Simulation summary

Task: estimate the r2SCAN+rVV10 result for Cs1 La1 O6 Sn2 in P4/mmm (-1% axial strain in the [001] direction).
Answer: mean electron mass 0.21 electron masses

Q: What does DFT-LDA give for manganic fluoride (MnF3) in Pm-3m (in the ferromagnetic phase)?
A: The net moment is 1.00 μB per atom.

Q: What does DFT (PBEsol) give for Cr1 Nb5 W4 in P4/mmm?
A: The bulk modulus is 242 GPa.

Q: What does r2SCAN meta-GGA give for CdSnP2 in P-4m2?
A: The volume is 25.5 Å³ per atom.

Task: estimate the r2SCAN meta-GGA result for C2 Cd1 Zr3 in P63/mmc.
Answer: energy of formation -0.83 eV per atom

Task: estimate the HSE06 hybrid DFT result for orthorhombic perovskite potassium metaniobate.
Answer: lattice constant a 3.946 Å, lattice constant b 5.714 Å, lattice constant c 5.746 Å, density 4.615 g/cm³, mean distance to the nearest neighbour 2.057 Å and shortest distance from Nb to its first shell of neighbours 1.853 Å
Experiment gives it a = 4.007 Å (perovskite, on the paper's own axes) and a density of 4.617 g/cm³ (orthorhombic).

Q: What does HSE06+D3 give for Al2 S3 Te2 in C2/m (constrained to the Ga2Te2S3 lattice)?
A: The calculated band gap is 1.26 eV.

Q: What does PET-MAD-S 1.6 (machine-learned potential) give for HfZrN2 in P-6m2 (started as P-6m2)?
A: The volume is 11.8 Å³ per atom.

Q: What does rMS-RPBEl give for Co2 Rh1 Sc3 in I4/mmm (56% unlike-species pairs, I4/mmm ordering)?
A: The spin polarisation near the Fermi level is 24.28 % and the largest spin moment on one atom is 0.894 μB.

Q: What does vdW-DF3-opt2 give for Cs2CdTiO4 in I-4?
A: The calculated smallest direct gap is 3.360 eV.

Task: estimate the MEAM (force field) result for Mn4 Ni5 in I4/mmm (under biaxial strain of +3% in the (001) plane, other dimensions fixed) (remark: not the ground state).
Answer: energy relative to the unstrained cell 21.14 meV/atom and mean in-plane stress, positive in tension 9.004 GPa

Task: estimate the HSE06 hybrid DFT result for Ca1 Fe1 Ni1 Si2 in I-4m2 (under biaxial strain of -3% in the (001) plane, other dimensions fixed).
Answer: density of states within about 0.2 eV of the Fermi level 0.239 states/eV per atom, energy relative to the unstrained cell 28.80 meV/atom and mean in-plane stress, positive in tension -11.01 GPa

Task: estimate the DFT (PBEsol) result for Pb3 Pd1 in Pmmn.
Answer: volume 25.8 Å³ per atom

Q: What does PET-OMat-S (machine-learned potential) give for Sc4FeAl3 in P4/mmm?
A: The bulk modulus is 83 GPa.

Q: What does M06-SX give for B1 yttrium monoselenide (ε = +1.6% along [001], all other strain components zero)?
A: The calculated band gap is 0.00 eV.
When unstrained YSe (Fm-3m) is measured, the band gap is 0 eV (a metal, no gap).

Task: estimate the DFT (PBEsol) result for Ga2 N8 Sc3 Y3 in R3m.
Answer: energy of formation -1.43 eV per atom

Task: estimate the DFT (PBEsol) result for Cu1 Mg2 Sc2 in I4/mmm.
Answer: energy of formation -0.12 eV per atom

Task: estimate the DFT (PBEsol) result for RuCuC5N6O in I4mm.
Answer: onset of strong absorption (10 per μm) 2.821 eV, reflectance at 589 nm 11.28 %, refractive index at 589 nm 2.010, extinction coefficient at 589 nm 0.042, refractive index at 193 nm 1.696 and extinction coefficient at 193 nm 0.820

Q: What does PET-OMat-S (machine-learned potential) give for hexagonal zinc metatitanate?
A: The volume is 10.7 Å³ per atom.

Q: What does HSE06 hybrid DFT give for Au1 Mg1 Y2 in Fm-3m (ε_biax = -1% in the (111) plane)?
A: The density of states within about 0.2 eV of the Fermi level is 0.563 states/eV per atom and the mean Fermi velocity is 5.512 10⁵ m/s.

Task: estimate the DFT (PBEsol) result for Cd5ZnS3Te3 in Cm.
Answer: hole mass (harmonic mean over directions) 0.203 m_e

Q: What does MACE-MPA-0 (machine-learned potential) give for Ag4 Fe1 Y5 in P4/mmm?
A: The energy of formation is -0.24 eV per atom.

Task: estimate the GFN1-xTB (tight binding) result for Hg1 Pb3 Se2 Te2 in Cmmm (ε_biax = -1.2% in the (010) plane).
Answer: volume 26.8 Å³ per atom

Task: estimate the PET-OMat-S (machine-learned potential) result for Ti2HfC in P63/mmc.
Answer: shear modulus (Hill average) 50.09 GPa, Young's modulus (Hill average) 132.1 GPa, elastic constant C11 233.1 GPa, elastic constant C12 95.80 GPa, elastic constant C13 69.34 GPa and elastic constant C33 175.6 GPa

Q: What does r2SCAN meta-GGA give for Al6 As1 N2 P3 in P3m1 (ε_biax = +2% in the (0001) plane)?
A: The strain normal to the (0001) plane is -1.161 %.

Task: estimate the MACE-MPA-0 (machine-learned potential) result for Bi1 Sb1 Se3 in Cm.
Answer: volume 31.8 Å³ per atom

Task: estimate the PET-MAD-S 1.6 (machine-learned potential) result for roquesite (copper indium disulfide) (+2% axial strain in the [100] direction).
Answer: volume 21.3 Å³ per atom
When unstrained CuInS2 (I-42d) is measured, the volume is 21.04 Å³/atom (diffraction).

Task: estimate the r2SCAN+rVV10 result for Cl2 Hg1 O2 Pb2 in C2/m (under biaxial strain of +2.4% in the (010) plane, other dimensions fixed).
Answer: onset of strong absorption (10 per μm) 3.512 eV, reflectance at 589 nm 16.36 %, refractive index at 589 nm 2.358, extinction coefficient at 589 nm 0.000, refractive index at 193 nm 2.148 and extinction coefficient at 193 nm 1.219

Q: What does r2SCAN meta-GGA give for Sc4N in Cmce?
A: The energy of formation is -0.76 eV per atom.

Task: estimate the DFT-LDA result for Ge3 Se3 Sn1 Te1 in Pm (strained +2.25% in shear between [010] and [100]).
Answer: energy relative to the unstrained cell 1.596 meV/atom and shear stress 0.948 GPa

Q: What does TASK give for Cl2 Mg1 S1 Sr1 in P2/m?
A: The calculated smallest direct gap is 5.084 eV.

Task: estimate the r2SCAN meta-GGA result for As1 Sb1 Te3 in P1.
Answer: energy relative to the P21/m order -7.005 meV/atom